DFT results

When selenium substituting for sulfur in rhombohedral manganese sulfide (R-3m, #166) (on 1 of 14 sublattice sites) is calculated with hybrid DFT (HSE06), the computed width of the largest electronic gap close to EF is 2.549 eV, the computed energy separation between the highest filled and lowest empty states is 2.549 eV, the net magnetic moment of the simulation cell (spin only) is 0.000 Bohr magnetons and the maximum spin magnetic moment on a single atom is 4.385 Bohr magnetons.
We ran HSE06@PBE on a neutral interstitial hydrogen atom in cubic magnesium oxide (Fm-3m, #225) (32-atom supercell) (remark: doubtful) and found that its computed width of the largest electronic gap close to EF is 2.464 eV. Measurements on undoped MgO (rock-salt, Fm-3m) find a band gap of 7.8 eV (approximate).
When zinc substituting for aluminum in orthorhombic GaAlPAs (Pmm2, #25) (12.5% Zn-doped) is calculated with DFT-LDA, the computed width of the largest electronic gap close to EF is 1.113 eV and the computed energy separation between the highest filled and lowest empty states is 0.000 eV.
We ran DFT (PBEsol) on orthorhombic Ge₂Si (F222, #22) (-1% in-plane biaxial strain, (110)-oriented (pseudocubic {100})) and found that its computed width of the largest electronic gap close to EF is 0.307 eV and its computed energy separation between the highest filled and lowest empty states is 0.307 eV.
We ran PBEsol+D3(BJ) on rhombohedral Al₈P₄Sb₃As (R3m, #160) and found that its computed width of the largest electronic gap close to EF is 0.503 eV and its computed energy separation between the highest filled and lowest empty states is 0.503 eV.
We ran WC on trigonal TiSiC₂ (P3m1, #156) and found that its computed width of the largest electronic gap close to EF is 1.078 eV and its computed energy separation between the highest filled and lowest empty states is 1.078 eV.
We ran DFT-LDA on S substituting for P (site 1 of 5) in GaAl5P5As (Cm) (20% S) and found that its computed width of the largest electronic gap close to EF is 1.439 eV and its computed energy separation between the highest filled and lowest empty states is 0.000 eV.
We ran PBE+D3(BJ) on trigonal HfZrS₄ (P-3m1, #164) and found that its computed width of the largest electronic gap close to EF is 0.699 eV and its computed energy separation between the highest filled and lowest empty states is 0.699 eV.
When Na3Li3Bi2 (P-6m2) is calculated with HSE06@PBE, the computed width of the largest electronic gap close to EF is 0.606 eV and the computed energy separation between the highest filled and lowest empty states is 0.606 eV.
When iodine substituting for selenium in rocksalt lead selenide (25% I-doped) is calculated with DFT-LDA, the computed width of the largest electronic gap close to EF is 0.235 eV and the computed energy separation between the highest filled and lowest empty states is 0.000 eV. Experiment gives undoped PbSe (halite, Fm-3m) a band gap of 0.27 eV.
When monoclinic germanium telluride (Cm, #8) (at a (10-10) biaxial strain of -1.6%) is calculated with SCAN, the computed width of the largest electronic gap close to EF is 0.209 eV and the computed energy separation between the highest filled and lowest empty states is 0.209 eV. As measured, unstrained GeTe (amorphous) has an optical gap of 0.5 eV (300 K, photon energy where absorption coefficient is 100 cm-1, optical absorption).
We ran PBE0@PBE on a neutral germanium interstitial in trigonal Mg₄GeSiO₈ (P3m1, #156) (28-atom supercell) and found that its computed width of the largest electronic gap close to EF is 3.140 eV and its computed energy separation between the highest filled and lowest empty states is 3.140 eV.
We ran r²SCANh on trigonal indium antimonide (P3m1, #156) and found that its computed width of the largest electronic gap close to EF is 0.330 eV and its computed energy separation between the highest filled and lowest empty states is 0.330 eV. In experiments on InSb (zincblende, F-43m), the band gap is 0.18 eV (298 K).
We ran DFT (PBEsol) on monoclinic CdZn₄SSe₄ (Cm, #8) and found that its computed width of the largest electronic gap close to EF is 0.760 eV and its computed energy separation between the highest filled and lowest empty states is 0.760 eV.
When a neutral Si vacancy (site 2 of 2) in Si2GeN4 (P21/m) (42-atom cell) is calculated with DFT (r2SCAN), the computed width of the largest electronic gap close to EF is 2.899 eV and the computed energy separation between the highest filled and lowest empty states is 0.100 eV.
We ran DFT (PBEsol) on chlorine substituting for tellurium (site 3 of 3) in a sheet of Sb₄Se₃Te₃ (on 1 of 6 sublattice sites) and found that its computed width of the largest electronic gap close to EF is 0.231 eV and its computed energy separation between the highest filled and lowest empty states is 0.000 eV.
We ran DFT (r2SCAN) on a neutral interstitial lithium atom in triclinic sodium manganese dioxide (P-1, #2) (24-atom supercell) and found that its computed width of the largest electronic gap close to EF is 1.399 eV and its computed energy separation between the highest filled and lowest empty states is 0.000 eV.
When Sn substituting for In (next to 1 As and 3 P) in In2PAs (R3m) (1 in 14) is calculated with mBJ, the computed width of the largest electronic gap close to EF is 0.478 eV and the computed energy separation between the highest filled and lowest empty states is 0.000 eV.
We ran HSEsol on trigonal TiSnSe₄ (P3m1, #156) and found that its computed width of the largest electronic gap close to EF is 0.672 eV and its computed energy separation between the highest filled and lowest empty states is 0.672 eV.
We ran HSE06@PBE on trigonal In₃GaSe₄ (P3m1, #156) and found that its computed width of the largest electronic gap close to EF is 1.003 eV and its computed energy separation between the highest filled and lowest empty states is 1.003 eV.
When nitrogen substituting for oxygen (site 3 of 3) in beta-lithium arsenate (on 1 of 16 sublattice sites) is calculated with HSE06@PBE (remark: doubtful), the computed width of the largest electronic gap close to EF is 2.590 eV.
We ran r²SCANh on hexagonal WMoS₄ (P-6m2, #187) and found that its computed width of the largest electronic gap close to EF is 1.485 eV and its computed energy separation between the highest filled and lowest empty states is 1.485 eV. When WMoS4 (alloy, P63/mmc) is measured, the band gap is 1.4 eV (photoluminescence at ambient conditions).
When α-Ga4GeO8 (C2/m) is calculated with DFT (PBEsol), the computed width of the largest electronic gap close to EF is 2.252 eV and the computed energy separation between the highest filled and lowest empty states is 2.252 eV.
When arsenic substituting for selenium (next to 2 Cd and 2 Hg) in orthorhombic MgCdHg₂Se₄ (Pmm2, #25) (on 1 of 16 sublattice sites) is calculated with LAK, the computed width of the largest electronic gap close to EF is 0.680 eV and the computed energy separation between the highest filled and lowest empty states is 0.000 eV.
When MgZnO2 (P-4m2) is calculated with HSE06@PBE, the computed width of the largest electronic gap close to EF is 3.744 eV and the computed energy separation between the highest filled and lowest empty states is 3.744 eV. Measurements on Mg0.5Zn0.5O (alloy) find a band gap of 4.5 eV (film, metastable solid solution).
We ran rev-vdW-DF2 on trigonal WMo₃Se₅Te₃ (P3m1, #156) and found that its computed width of the largest electronic gap close to EF is 0.458 eV and its computed energy separation between the highest filled and lowest empty states is 0.458 eV.
We ran BLYP+D3 on cadmium substituting for gallium (next to 1 Ga and 3 Se) in hexagonal Ga₂SeS (P-6m2, #187) (on 1 of 16 sublattice sites) (remark: doubtful: the moment doesn't fit the electron count, so bands are partly filled on this k-mesh) and found that its computed width of the largest electronic gap close to EF is 0.460 eV and its computed energy separation between the highest filled and lowest empty states is 0.000 eV.
When antimony substituting for silicon in orthorhombic GeSiO₄ (Cmmm, #65) (on 1 of 4 sublattice sites) is calculated with DFT (PBEsol), the computed width of the largest electronic gap close to EF is 1.087 eV and the computed energy separation between the highest filled and lowest empty states is 0.000 eV.
We ran HSE06@PBE on B2TaNbO8 (I-4m2) and found that its computed width of the largest electronic gap close to EF is 4.987 eV and its computed energy separation between the highest filled and lowest empty states is 4.987 eV.
When a neutral vacancy on the lithium sublattice (3-fold site) in rhombohedral octalithium plumbate (R-3, #148) (30-atom supercell) is calculated with vdW-DF-cx (remark: doubtful), the computed width of the largest electronic gap close to EF is 2.854 eV.
We ran DFT (PBE) on rhombohedral InAlO₃ (R3c, #161) and found that its computed width of the largest electronic gap close to EF is 2.344 eV and its computed energy separation between the highest filled and lowest empty states is 2.344 eV.
When germanium substituting for silicon (6-fold site) in orthorhombic SnSi₃O₈ (Immm, #71) (on 1 of 12 sublattice sites) is calculated with DFT (PBE), the computed width of the largest electronic gap close to EF is 2.946 eV and the computed energy separation between the highest filled and lowest empty states is 2.946 eV.